First-principles data

According to r2SCAN, L11 PtAg (R-3m) has a bulk modulus of 181 GPa. At the r2SCAN level, the (110) surface of AuSi2AsP2 (Cmc21, orthorhombic) shows an ionization energy of 5.44 eV. According to HSE06, stannite CZGeSe (I-42m, tetragonal) has a volume of 22.1 Å³ per atom. As measured, Cu2ZnGeSe4 (I-42m) has a volume of 21.73 Å³/atom (diffraction). At the r2SCAN level, RbNiGa4As2 (R-3m, rhombohedral) shows a density of 5.63 g/cm³, an energy above competing phases of 35 meV/atom, a cohesive energy of 3.23 eV/atom and a states at Fermi level of 0.11 per eV per atom. According to PBEsol, CaNiCuP2 (I-4m2) has a phonon-limited resistivity at 300 K along the best direction of 10.48 μΩ cm, a ratio of the highest to the lowest resistivity by direction of 1.27, a phonon-limited resistivity at 77 K by Ziman's formula of 1.52 μΩ cm, a rise of the phonon-limited resistivity with temperature at 300 K of 0.386 % per K, a Drude lifetime of the electrons at 300 K of 21.6 fs and a plasma energy in PBEsol of 4.31 eV. According to r2SCAN, Ti3GaC4 (Pm-3m, cubic) has a volume of 10.3 Å³ per atom. At the r²SCAN+rVV10 level, SbSe (P21/m, monoclinic) shows a magnetic moment of 0.00 μB per atom. According to r²SCAN, for the best-conducting or the mean polarisation, Mg2CoH6 (Fm-3m, cubic) (remark: above a zero of ε1 at 1.95 eV that is too damped to count) has an energy of the lowest plasmon for the best-conducting or the mean polarisation of 2.15 eV. According to r2SCAN, the (131) surface of BaSc3Te6 (C2/m, monoclinic) has a work function of 5.39 eV. At the strained cells' levels (r²SCAN, without spin-orbit coupling) level, Na2AuP (C2/c, monoclinic) shows an electrons' deformation potential of 2.8 eV. At the r²SCAN+U level, La4Ni2ZrTiO12 (P-1, triclinic) shows a shear modulus of 78 GPa and a Young's modulus of 203 GPa. According to r²SCAN+rVV10, Al2(CN2)3 (R-3c) has a magnetic moment of 0.00 μB per atom. According to r2SCAN, MgAl3ON3 (Pmn21, orthorhombic) has a bulk modulus of 178 GPa. At the r²SCAN+rVV10 level, Ba3LaZr2Ti2N8 (Pm, monoclinic) shows a contrast of the reflectance between polarisations at 1550 nm of 52 points. According to r2SCAN, Cs3YBiSb (Pccm, orthorhombic) has a lattice thermal conductivity in its best direction at 300 K by the Boltzmann equation in r2SCAN of 0.62 W/(m K). At the isotropic Eliashberg theory in r²SCAN level, rocksalt titanium(IV) carbide (Fm-3m, cubic) shows a superconducting temperature by isotropic Eliashberg theory of 0.0 K. In the lab, it shows a superconducting temperature of 1.15 K. At the PBEsol level, the (40-1) surface of Li3NiIr5Zn (Cm) (no spin) shows a surface energy of 1.80 J/m². According to isotropic Eliashberg theory in r²SCAN, Ti3TcZn (I4mm, tetragonal) (spin-orbit: if heavy) has a superconducting temperature by isotropic Eliashberg theory of 1.9 K. According to r2SCAN, Rh2MnAl (Fm-3m) has a magnetic moment of 0.00 μB per atom. According to PBEsol, V4Re3Os (Im-3m, cubic) has a shear modulus of 158 GPa and a Young's modulus of 405 GPa. At the Boltzmann equation in PET-MAD, on a structure that the potential relaxed and DFT didn't level, Pt2ZrO6 (P-31m) (temperature: 300, grain: 50) shows a mean lattice thermal conductivity at 300 K by the Boltzmann equation in a learned potential of 24.99 W/(m K), a lattice thermal conductivity in its best direction at 300 K by the Boltzmann equation in a learned potential of 28.78 W/(m K), a lattice thermal conductivity in its worst direction at 300 K by the Boltzmann equation in a learned potential of 17.40 W/(m K), a ratio of the best direction's lattice thermal conductivity to the worst's at 300 K by the Boltzmann equation in a learned potential of 1.65, a mean lattice thermal conductivity with one isotope of each element at 300 K by the Boltzmann equation in a learned potential of 25.42 W/(m K) and a mean width of the phonons, as a share of their frequency, at 300 K by the Boltzmann equation in a learned potential of 0.60 %. According to HSE06, PZT 75/25 (Pb4Zr3TiO12) (R3m, rhombohedral) has a static dielectric constant of 57.4. When PbZr0.75Ti0.25O3 (alloy) is measured, the static permittivity is 380 (ceramic, doped with 1 mol% Nb2O5). At the r2SCAN level, Ag2BeGeO4 (I-4) shows a density of 6.37 g/cm³, an energy above competing phases of 19 meV/atom and a cohesive energy of 4.57 eV/atom. At the r2SCAN level, the (112) surface of Na2LiMg2In3 (P-4m2, tetragonal) shows a work function of 3.27 eV. According to r2SCAN, Zn2Pt2SnO8 (P-1, triclinic) (NSP calculation) has a formation energy of -1.19 eV per atom. According to strained cells' levels (r²SCAN, without spin-orbit coupling), Cu2Ga2Te3Se (C2, monoclinic) has a holes' deformation potential of 2.3 eV. According to r2SCAN, Fe7Si3 (R-3m, rhombohedral) has a formation energy of -0.19 eV per atom. At the Boltzmann equation in r²SCAN+rVV10 level, Cs7LiPb8 (C2/c) shows a mean width of the phonons, as a share of their frequency, at 300 K by the Boltzmann equation in r2SCAN of 8.81 %. According to r2SCAN, barium dimolybdate (BaMo2O7) (Pa-3, cubic) has a density of 2.61 g/cm³, an energy above competing phases of 76 meV/atom and a cohesive energy of 5.73 eV/atom. At the r2SCAN level, antiperovskite Mg3SbN shows a bulk modulus of 86 GPa. At the r2SCAN level, V6IrSi (P-4m2, tetragonal) shows a volume of 13.1 Å³ per atom. According to HSE06+D3, GaS (C2/m) has a magnetic moment of 0.00 μB per atom.